Simulation summary

With PET-OMat-S (machine-learned potential), we obtain for GaAlBiSb (Cc) (+3% shear strain between [001] and [010]) (remark: without LO-TO splitting) a maximum zone-center phonon frequency (no LO-TO splitting) of 296 1/cm.
With r²SCAN+D3(BJ), we obtain for HgTlF6 (P-1) (remark: without LO-TO splitting) a maximum zone-center phonon frequency (no LO-TO splitting) of 505 1/cm.
Calculations on KCaP (P4/nmm) with DFT-PBEsol (remark: without LO-TO splitting) yield a maximum zone-center phonon frequency (no LO-TO splitting) of 256 1/cm.
Calculations on Hf4AuN2S (P-6m2) with DFT-PBEsol (remark: without LO-TO splitting) yield a maximum zone-center phonon frequency (no LO-TO splitting) of 527 1/cm.
With DFT (LDA), we obtain for ordered Ga0.5Al1.5NBi (Cmm2) (remark: without LO-TO splitting) a maximum zone-center phonon frequency (no LO-TO splitting) of 757 1/cm.
Calculations on FeAsSiO (P4mm) with CHGNet 0.3.0 (machine-learned potential) (remark: not the ground state; doubtful: it relaxed to a cell whose proportions differ from the given one's by over 8%; without LO-TO splitting) yield a maximum zone-center phonon frequency (no LO-TO splitting) of 435 1/cm.
With DFT-r2SCAN, we obtain for CuAuAgIn2 (P3m1) (remark: without LO-TO splitting) a maximum zone-center phonon frequency (no LO-TO splitting) of 183 1/cm.
Calculations on CdTe (cadmium telluride) (-1.6% strain applied along the [110] axis) with DFT-HSE06 (remark: without LO-TO splitting) yield a maximum zone-center phonon frequency (no LO-TO splitting) of 138 1/cm. In experiments on unstrained CdTe (F-43m), the highest zone-centre phonon is 141 cm⁻¹ (Raman scattering).
With PET-OMat-S (machine-learned potential), we obtain for B2NP (R3m) (remark: without LO-TO splitting) a maximum zone-center phonon frequency (no LO-TO splitting) of 1062 1/cm.
With PET-OMat-S (machine-learned potential), we obtain for Be3Zn2S5 (R3m) (remark: without LO-TO splitting) a maximum zone-center phonon frequency (no LO-TO splitting) of 619 1/cm.
Calculations on LiAgGa2S4 (I-42m) with DFT-PBEsol (remark: without LO-TO splitting) yield a maximum zone-center phonon frequency (no LO-TO splitting) of 406 1/cm.
With DFT-PBEsol, we obtain for Y2RuAgC (P4/mmm) (remark: without LO-TO splitting) a maximum zone-center phonon frequency (no LO-TO splitting) of 736 1/cm.